Relaxed structures from a DFT study of P on N's site in Si2ON2 (Cmc21)

They can include metastable forms and reference structures, such as a clean host or a free molecule. Learned potentials proposed many of the starting structures, and made any amorphous part.

A periodic cell (N31O16PSi32, charge -4), relaxed in r2SCAN with forces of up to 0.27 eV/Å left:
80
Lattice="8.8846 -5.5009 0 -8.8846 -5.5009 0 0 -5.5009 -9.712" pbc="T T T"
Si -2.909 -12.954 -9.662
Si 1.591 -10.253 -9.662
Si -7.281 -10.2 -9.708
Si -1.593 -10.2 -9.675
Si 7.313 -10.199 -9.664
Si 2.794 -7.458 -9.678
O 0.009 -15.322 -9.534
O -4.494 -12.7 -9.457
O 0.009 -10 -9.457
Si -3.1 -7.385 -9.523
N 2.617 -14.442 -9.109
N -6.978 -11.72 -8.963
N -2.437 -8.948 -8.987
N -2.499 -14.447 -8.897
N -2.012 -11.707 -8.929
N 2.015 -11.737 -8.916
N 6.915 -11.664 -8.893
N 2.439 -8.966 -8.916
O -4.116 -7.611 -8.119
Si -6.285 -9.27 -7.401
Si -3.12 -8.892 -7.378
Si 1.536 -11.904 -7.283
Si -1.618 -11.78 -7.246
Si 5.966 -9.067 -7.228
Si 2.78 -9.026 -7.234
Si -1.549 -6.297 -7.233
O -0.047 -12.217 -7.142
Si 1.649 -5.906 -7.149
O 4.375 -9.347 -7.023
O 0.045 -6.354 -7.043
N 2.269 -13.244 -6.52
N -2.523 -13.062 -6.474
N 1.918 -10.374 -6.515
N -1.801 -10.272 -6.528
P -4.594 -10.201 -6.471
N 2.431 -7.505 -6.489
N 6.838 -10.314 -6.45
N -2.272 -7.613 -6.422
Si -1.558 -10.196 -4.868
Si -6.062 -7.628 -4.905
Si -2.859 -7.496 -4.853
Si 1.552 -4.901 -4.886
Si 1.585 -10.284 -4.829
Si 2.831 -7.486 -4.823
Si 5.989 -7.433 -4.798
Si -1.624 -4.703 -4.793
O -4.476 -7.255 -4.708
O -0.039 -4.49 -4.563
O 0.028 -9.968 -4.5
O 4.41 -7.251 -4.493
N 1.986 -11.804 -4.112
N 2.501 -9.035 -4.102
N -2 -11.68 -4.05
N -6.51 -9.051 -4.047
N -2.421 -8.946 -4.028
N 6.412 -8.928 -4.029
N 1.922 -6.32 -3.972
N -2.076 -6.192 -4.031
Si -2.879 -9.125 -2.398
Si 2.838 -9.127 -2.412
Si -7.302 -6.407 -2.442
Si -1.659 -6.351 -2.385
Si 1.509 -6.418 -2.352
Si 7.28 -6.37 -2.37
Si 2.823 -3.668 -2.417
Si -2.858 -3.544 -2.343
O -0.003 -12.161 -2.229
O -4.465 -9.439 -2.221
O 4.433 -9.37 -2.17
O -0.087 -6.663 -2.147
N 1.97 -10.418 -1.691
N -6.425 -7.661 -1.65
N -1.968 -10.347 -1.621
N 2.327 -7.696 -1.642
N -2.551 -7.61 -1.623
N 6.471 -7.613 -1.57
N -1.994 -4.857 -1.631
N 1.944 -4.909 -1.616
O 4.404 -6.728 -0.532
Si 3.001 -7.406 -0.04

A periodic cell (N63O32PSi64, charge -4), relaxed in r2SCAN with forces of up to 0.15 eV/Å left:
160
Lattice="-8.8846 0 9.712 8.8846 0 9.712 -8.8846 11.0019 0" pbc="T T T"
Si -2.881 3.569 0.014
N -6.394 7.574 0.745
Si -1.623 4.702 2.434
Si -6.055 7.548 2.435
Si -10.387 10.224 2.44
Si -2.88 1.93 2.451
Si -7.213 10.629 2.536
O -4.472 7.169 2.662
O -8.813 10.075 2.657
N -1.981 0.698 3.218
N -2.523 3.447 3.2
N -6.926 6.231 3.174
N -6.408 9.051 3.198
Si 1.592 0.645 4.803
Si -7.327 6.325 4.841
Si -11.723 9.079 4.849
Si -1.564 0.83 4.888
Si -6.02 3.563 4.855
Si -2.869 3.579 4.891
Si -1.553 6.321 4.869
Si -6.013 9.069 4.864
O 0.006 1.081 5.137
O -4.451 3.912 5.108
O -8.905 6.621 5.112
O -4.431 9.252 5.205
N -6.347 2.031 5.569
N -2.496 2.071 5.633
N -6.98 4.798 5.571
N -1.941 4.821 5.63
N -6.401 7.536 5.612
N -2.422 7.585 5.631
N -10.835 10.313 5.631
N 2.407 1.994 5.651
N -6.902 10.233 5.736
Si -7.357 4.653 7.246
Si -6.027 1.914 7.268
Si 2.85 1.875 7.276
Si -2.845 1.956 7.339
Si -1.583 4.639 7.329
Si 1.594 4.632 7.258
Si -11.756 7.432 7.29
Si -6.007 7.393 7.276
Si -2.843 7.423 7.29
Si -10.451 10.17 7.303
Si -7.301 10.124 7.356
O -4.44 1.632 7.511
O 4.44 1.588 7.522
O -8.941 4.391 7.487
O 0.019 4.37 7.502
O -4.425 7.108 7.5
O -8.886 9.812 7.582
N -6.938 0.65 7.987
N -1.93 0.664 8.036
N -6.52 3.388 7.963
N 1.97 6.146 8.028
N -6.947 6.155 8.021
N -1.928 6.185 8.044
N -11.386 8.927 8.047
N -2.485 8.941 8.047
N 1.98 0.631 8.09
N -2.429 3.406 8.095
N 2.494 3.393 8.05
N -10.852 6.188 8.057
N -6.382 8.873 8.092
O -4.485 4.327 9.158
Si -5.9 3.646 9.6
Si -7.269 0.84 9.694
Si -1.566 0.831 9.723
Si 1.593 0.788 9.74
Si 7.344 0.845 9.714
Si 2.856 3.553 9.715
Si -10.467 6.337 9.725
Si -7.298 6.289 9.703
Si -1.572 6.296 9.722
Si 1.588 6.325 9.703
Si -5.981 9.036 9.741
Si -14.934 9.098 9.709
Si -11.755 9.092 9.726
Si -2.828 9.088 9.723
O -8.865 1.214 9.878
Si -3.12 3.623 9.86
O -8.879 6.62 9.947
O 0.012 6.632 9.934
O -13.338 9.364 9.916
O 0.031 1.08 9.96
O 4.429 3.865 9.978
O -4.411 9.379 9.981
N -6.274 2.117 10.264
N -2.454 2.062 10.392
N -6.919 4.792 10.447
N -15.854 10.315 10.418
N 2.493 2.052 10.485
N 6.395 2.071 10.49
N -10.879 4.835 10.474
N -1.973 4.837 10.492
N 1.969 4.819 10.461
N -6.366 7.525 10.476
N -11.378 7.576 10.484
N -2.45 7.586 10.473
N -10.808 10.302 10.461
N -6.892 10.286 10.492
N -1.923 10.344 10.479
O -4.132 3.397 11.262
Si -6.254 1.761 11.977
Si -3.157 2.125 11.997
Si -7.327 4.61 12.103
Si -1.566 4.661 12.146
Si 1.6 4.715 12.135
Si -5.987 7.375 12.143
Si -2.816 7.437 12.142
Si -7.32 10.128 12.147
Si 2.848 1.915 12.155
Si -11.775 7.468 12.159
Si -10.443 10.237 12.154
O -8.932 4.424 12.321
O -8.873 9.747 12.342
O 4.427 1.601 12.385
O 0.035 4.425 12.36
O -4.399 7.148 12.391
N -1.76 0.746 12.849
N 1.933 0.651 12.894
P -4.591 0.81 12.929
N -6.625 3.27 12.876
N 2.5 3.442 12.887
N -6.878 6.106 12.883
N -10.875 6.199 12.915
N -1.93 6.191 12.908
N -6.385 8.885 12.892
N -2.413 8.945 12.898
N -11.367 8.957 12.911
N -2.316 3.393 12.972
Si -1.549 0.851 14.506
Si -6.056 3.412 14.494
Si -2.875 3.529 14.541
Si 1.576 0.795 14.575
Si -7.265 6.245 14.552
Si -1.599 6.31 14.578
Si -6.005 9.034 14.556
Si -11.743 9.092 14.578
O -4.479 3.806 14.711
O -8.843 6.593 14.765
O -4.427 9.377 14.761
O 0.029 1.123 14.902
N -6.9 4.743 15.302
N -2.044 4.837 15.348
N -6.361 7.517 15.305
N -2.492 7.576 15.332
N -10.845 10.348 15.323
N -6.928 10.272 15.303
N -2.437 2.077 15.362
Si -2.869 1.911 16.992
Si -1.632 4.679 16.996
Si -6.012 7.398 16.987
Si -10.46 10.188 16.981
Si -7.31 10.152 16.983
O -4.438 7.081 17.228
O -8.89 9.833 17.21
N -6.391 8.9 17.725
N -1.956 0.677 17.769
N -2.523 3.427 17.771

A periodic cell (N31O16PSi32, charge -4), relaxed in HSE06 with forces of up to 0.29 eV/Å left:
80
Lattice="8.8846 -5.5009 0 -8.8846 -5.5009 0 0 -5.5009 -9.712" pbc="T T T"
Si -2.909 -12.956 -9.662
Si 1.592 -10.251 -9.659
Si -7.284 -10.202 -9.71
Si -1.591 -10.203 -9.675
Si 7.311 -10.201 -9.662
Si 2.795 -7.456 -9.679
O 0.007 -15.33 -9.538
O -4.493 -12.705 -9.466
O 0.011 -10.005 -9.464
Si -3.098 -7.391 -9.52
N 2.607 -14.44 -9.11
N -6.974 -11.717 -8.963
N -2.428 -8.948 -8.986
N -2.498 -14.447 -8.896
N -2.013 -11.707 -8.928
N 2.019 -11.734 -8.912
N 6.909 -11.663 -8.89
N 2.436 -8.961 -8.912
O -4.111 -7.623 -8.125
Si -6.272 -9.269 -7.403
Si -3.12 -8.884 -7.38
Si 1.535 -11.902 -7.279
Si -1.619 -11.778 -7.244
Si 5.967 -9.067 -7.227
Si 2.779 -9.021 -7.231
Si -1.548 -6.296 -7.231
Si 1.65 -5.899 -7.151
O -0.048 -12.213 -7.146
O 4.375 -9.337 -7.026
O 0.047 -6.348 -7.049
N 2.268 -13.246 -6.522
N -2.519 -13.065 -6.473
N 1.921 -10.372 -6.513
N -1.804 -10.274 -6.526
P -4.597 -10.179 -6.457
N 2.426 -7.5 -6.489
N 6.838 -10.314 -6.446
N -2.266 -7.614 -6.42
Si -1.56 -10.197 -4.869
Si -6.061 -7.631 -4.908
Si -2.862 -7.5 -4.855
Si 1.553 -4.902 -4.89
Si 1.584 -10.283 -4.829
Si 2.831 -7.482 -4.826
Si 5.99 -7.431 -4.799
Si -1.622 -4.704 -4.79
O -4.477 -7.261 -4.707
O -0.037 -4.496 -4.56
O 0.026 -9.974 -4.505
O 4.41 -7.252 -4.501
N 1.987 -11.805 -4.113
N 2.499 -9.03 -4.103
N -2 -11.681 -4.047
N -6.515 -9.051 -4.048
N -2.418 -8.945 -4.025
N 6.413 -8.926 -4.028
N 1.926 -6.315 -3.969
N -2.08 -6.192 -4.032
Si -2.88 -9.126 -2.397
Si 2.838 -9.128 -2.414
Si -7.304 -6.409 -2.443
Si -1.659 -6.352 -2.387
Si 7.279 -6.372 -2.369
Si 2.823 -3.669 -2.418
Si 1.509 -6.417 -2.35
Si -2.859 -3.546 -2.344
O -0.005 -12.157 -2.23
O -4.466 -9.434 -2.222
O 4.432 -9.366 -2.172
O -0.087 -6.658 -2.153
N 1.972 -10.42 -1.691
N -6.43 -7.664 -1.65
N -1.972 -10.351 -1.617
N 2.326 -7.697 -1.642
N -2.547 -7.613 -1.623
N 6.468 -7.614 -1.57
N -1.996 -4.86 -1.631
N 1.948 -4.91 -1.613
O 4.403 -6.748 -0.524
Si 2.995 -7.407 -0.041

A periodic cell (N31O16PSi32, charge -4), relaxed in DD-RSH-CAM with forces of up to 0.17 eV/Å left:
80
Lattice="8.8846 -5.5009 0 -8.8846 -5.5009 0 0 -5.5009 -9.712" pbc="T T T"
Si -2.901 -12.965 -9.659
Si -1.588 -10.216 -9.673
Si 1.595 -10.248 -9.666
Si 7.3 -10.216 -9.659
Si 2.799 -7.458 -9.681
O -0.002 -15.399 -9.567
O -4.488 -12.759 -9.508
O 0.013 -10.066 -9.513
Si -3.095 -7.419 -9.5
N 2.558 -14.422 -9.105
N -6.938 -11.706 -8.956
N -2.375 -8.948 -8.965
N -2.471 -14.444 -8.884
N -2.03 -11.708 -8.916
N 2.046 -11.716 -8.911
N 6.871 -11.658 -8.872
N 2.409 -8.951 -8.907
O -4.056 -7.664 -8.106
Si -6.287 -9.252 -7.405
Si -3.096 -8.872 -7.371
Si 1.549 -11.885 -7.283
O -0.029 -12.158 -7.18
Si -1.605 -11.778 -7.242
Si 5.976 -9.06 -7.224
Si 2.782 -9.009 -7.234
Si -1.555 -6.29 -7.222
O 4.381 -9.274 -7.059
O 0.035 -6.318 -7.083
Si 1.636 -5.9 -7.148
N 2.267 -13.228 -6.518
N -2.476 -13.075 -6.461
N 1.953 -10.368 -6.507
N -1.816 -10.292 -6.504
P -4.591 -10.17 -6.478
N 2.401 -7.504 -6.479
N 6.82 -10.317 -6.433
N -2.248 -7.61 -6.398
Si -1.557 -10.212 -4.856
Si -6.058 -7.628 -4.904
Si 1.538 -4.905 -4.872
Si 1.587 -10.284 -4.83
Si -2.863 -7.511 -4.844
Si 2.835 -7.483 -4.829
Si 5.996 -7.444 -4.798
Si -1.633 -4.716 -4.779
O -4.474 -7.304 -4.706
O 4.416 -7.301 -4.555
O -0.053 -4.549 -4.553
O 0.029 -10.022 -4.528
N 2.008 -11.794 -4.104
N 2.472 -9.019 -4.095
N -2.022 -11.686 -4.033
N -6.541 -9.039 -4.044
N -2.398 -8.949 -4.014
N 6.424 -8.929 -4.016
N 1.968 -6.302 -3.962
N -2.107 -6.193 -4.018
Si -2.878 -9.118 -2.393
Si 2.832 -9.115 -2.416
Si -7.309 -6.395 -2.442
Si 1.51 -6.395 -2.361
Si 7.273 -6.369 -2.361
Si -1.661 -6.343 -2.384
Si 2.821 -3.65 -2.421
Si -2.867 -3.539 -2.339
O -0.009 -12.096 -2.248
O -4.468 -9.367 -2.248
O 4.422 -9.31 -2.194
O -0.083 -6.588 -2.194
N 1.992 -10.415 -1.685
N -2.01 -10.36 -1.605
N -6.461 -7.66 -1.644
N 2.29 -7.691 -1.65
N -2.506 -7.622 -1.609
N 6.484 -7.62 -1.562
N -2.034 -4.866 -1.617
N 1.981 -4.906 -1.609
O 4.393 -6.85 -0.497
Si 2.951 -7.415 -0.064
Si -7.291 -4.709 0

A periodic cell (N31O16PSi32, charge -3, atomic moments summing to 0.5 μB), relaxed in r2SCAN with forces of up to 0.19 eV/Å left:
80
Lattice="8.8846 -5.5009 0 -8.8846 -5.5009 0 0 -5.5009 -9.712" pbc="T T T"
Si -7.306 -10.178 -9.65
Si -1.604 -10.224 -9.67
Si 1.557 -10.182 -9.709
Si 2.842 -7.438 -9.711
Si -2.881 -12.985 -9.645
Si 7.268 -10.261 -9.625
O -0.035 -15.392 -9.459
O -4.456 -12.675 -9.457
O -0.019 -9.912 -9.498
Si -3.119 -7.478 -9.511
N 2.534 -14.352 -9.081
N -6.946 -11.712 -8.995
N 1.933 -11.681 -8.961
N -1.951 -11.749 -8.909
N -2.465 -9.003 -8.92
N 6.365 -8.986 -8.878
N 2.458 -8.941 -8.947
N 6.807 -11.725 -8.848
O -4.212 -7.756 -7.969
Si -5.537 -8.68 -7.544
Si 1.538 -11.844 -7.293
Si 2.779 -9.01 -7.258
Si -1.573 -11.864 -7.228
Si -2.942 -9.125 -7.229
Si 5.961 -9.122 -7.21
Si -1.569 -6.387 -7.208
Si 1.6 -6.02 -7.217
O -0.006 -12.284 -7.064
O 0.021 -6.581 -7.091
O 4.362 -9.379 -7.006
N 2.437 -13.07 -6.531
P -4.654 -10.266 -6.521
N -1.754 -10.34 -6.495
N 1.85 -10.303 -6.543
N 6.379 -7.613 -6.458
N 2.45 -7.496 -6.515
N 6.853 -10.377 -6.445
N -2.285 -7.696 -6.376
Si 1.562 -4.784 -4.99
Si -6.047 -7.526 -4.871
Si 2.84 -7.447 -4.851
Si -1.55 -10.235 -4.807
Si 1.561 -10.23 -4.846
Si -2.857 -7.528 -4.806
Si 5.995 -7.473 -4.783
Si -1.613 -4.731 -4.785
O -4.455 -7.23 -4.617
O -0.035 -4.447 -4.573
O 0.013 -9.935 -4.459
O 4.419 -7.226 -4.507
N 1.961 -11.734 -4.099
N -6.505 -8.977 -4.085
N 2.488 -8.989 -4.129
N 1.922 -6.235 -4.073
N -1.978 -11.733 -4.025
N -2.45 -9.001 -4.003
N 6.376 -8.977 -4.02
N -2.043 -6.224 -4.026
Si 1.476 -6.329 -2.457
Si 2.824 -3.62 -2.454
Si -2.891 -9.164 -2.366
Si 2.794 -9.108 -2.441
Si -7.323 -6.362 -2.418
Si -1.673 -6.372 -2.374
Si 7.271 -6.419 -2.333
Si -2.907 -3.587 -2.341
O -0.011 -12.194 -2.181
O -4.482 -9.454 -2.202
O 4.378 -9.365 -2.158
O -0.09 -6.613 -2.168
N 1.91 -10.354 -1.665
N -6.388 -7.61 -1.681
N 2.283 -7.63 -1.747
N 1.919 -4.853 -1.664
N -1.998 -10.403 -1.586
N -2.52 -7.654 -1.605
N -2.061 -4.895 -1.606
N 6.428 -7.66 -1.543
O 4.342 -6.848 -0.391
Si 2.816 -7.355 -0.16
